First-principles data

r2SCAN+U+rVV10 predicts that Rb₂KMn₃Br₉ [R3̄m] has a nearest neighbours (Mn–Br) of 2.65 Å, a nearest neighbours (K–Br) of 3.72 Å and a nearest neighbours (Rb–Br) of 3.72 Å.
r2SCAN predicts that BaRu2Ge2 [Fddd] has a bulk modulus of 104 GPa.
r2SCAN gives Sr2Au3Al5 [Ibam] a plasma frequency of 4.25 eV, a rms Fermi velocity of 5.92 ×10⁵ m/s, a resistivity times mean free path of 17.3 ×10⁻¹⁶ Ω m², a lowest plasma frequency of 3.93 eV, a highest plasma frequency of 4.45 eV and a resistivity times mean free path along best axis of 15.0 ×10⁻¹⁶ Ω m².
r2SCAN predicts that La₅RuGe₂ [Pbam] has a reflectance (450 nm) of 50 %, a reflectance (550 nm) of 49 %, a reflectance (633 nm) of 51 % and a reflectance (650 nm) of 52 %.
r2SCAN predicts that Sr₂Cu₂O₅ [Pbam] has a states at the Fermi level per eV per atom of its element (Sr 4d) of 0.014, a states at the Fermi level per eV per atom of its element (Cu 3d) of 0.26 and a states at the Fermi level per eV per atom of its element (O 2p) of 0.29.
r2SCAN predicts that Cu2MgSiSe4 [Pmn21] has a gap slope with pressure of 72.1 meV/GPa, a calculated gap slope with log volume of -4.70 eV, a calculated least direct gap slope with log volume of -4.70 eV and a hydrostatic bulk modulus of 65.3 GPa.
r2SCAN predicts that Mg₂Ag₂Au₃ [C2/m] has a unscreened plasma energy of free electrons of 6.93 eV, a least unscreened plasma energy over polarisations of 6.30 eV, a plasmonic quality −ε1/ε2 at 633 nm of 1.9, a sunlight absorbed by an opaque piece of 21 %, a daylight through a 10 nm film of 36 % and a width of hyperbolic range of 0.00 eV.
r2SCAN+rVV10 gives BaPbHgO₂I₂ [Cm] an energy above hull of 1 meV/atom, a cohesive energy of 3.58 eV/atom, a density of 7.24 g/cm³ and a formation energy with spin-orbit coupling of -1.435 eV/atom.
r2SCAN predicts that Ba₄RhO₆ [I4/mmm] has a states at the Fermi level of 0.24 per eV per atom.
r2SCAN gives Sr5Cu2Zn5 [C2/m] a states at the Fermi level of 0.59 per eV per atom.
r2SCAN+rVV10 predicts that KCdSbBr₆ [P312] has a volume of 34 Å³ per atom.
r2SCAN+rVV10 predicts that Sb₂TeSe₂ [R3m] has a hole mass (in the ab plane) of 0.35 m_e and a hole mass (along c) of 0.35 m_e.
r2SCAN predicts that Ca₆AuIn₃ [P2₁/m] has a volume of 29 Å³ per atom.
Experiment gives LiTaO3 (R3c) a refractive index of 2.18 (single crystal, at 633 nm, listed as n0), an electronic permittivity of 4.73 (single crystal, at 500 nm, in the basal plane, square of index near 500 nm, not long-wavelength limit) and a size of the birefringence of 0.006 (single crystal, at 589 nm). r2SCAN shifted to the HSE06 gap gives LiTaO₃ [P1̄] a refractive index at long wavelengths of 1.91, an electronic permittivity of 3.63, a refractive index at 589 nm of 1.94, a birefringence at long wavelengths of 0.122, a birefringence at 589 nm of 0.132 and a Abbe number of 39.
Experimentally, LiFeSi2O6 (P21/c) has a Néel temperature of 18.5 K (by muon-spin relaxation, on small single crystals). r2SCAN+U predicts that LiFeSi₂O₆ [C2/c] has a Neel temperature of 18 K, a mean field temperature of 26 K, a Curie Weiss temperature of -27 K, a magnon bandwidth of 3.0 meV, a fastest magnon speed of 1.9 km/s and a slowest magnon speed of 0.51 km/s.
r2SCAN predicts that Sr2ScRhO6 [Fm-3m] has a wavelength (dip in reflectance) of 510 nm and a reflectance (dip in reflectance) of 8 %.